First-principles data

In experiments on CdS (P63mc), the electron affinity is 4.8 eV (single crystal, photoemission). LAK predicts that a (11-20)-oriented surface of hexagonal CdS (d_slab = 8.3 Å) has an electron affinity of 4.03 eV.